LiWF6 [P-1] by r²SCAN+U → formation energy -2.92 eV/atom; vs measured: LiWF6 (R-3): formation enthalpy = -2219 kJ/mol (single crystal)
As3 Be3 Gd1 [#148] by r²SCAN → net magnetic moment 0.00 μB/atom
perovskite copper selenite by HSE06 → sizes of the largest moments within atomic spheres (Cu) 0.75 μB, sizes of the largest moments within atomic spheres (O) 0.10 μB; vs measured: CuSeO3 (monoclinic, P21/c): ordered moment = 0.73 μB (for Cu, 1.5 K, neutron diffraction)
Cd1 P2 Rb2 Se6 [#14] by r²SCAN+rVV10 → nearest neighbours (P–Se) 2.18 Å, nearest neighbours (Cd–Se) 2.78 Å, nearest neighbours (Rb–Se) 3.45 Å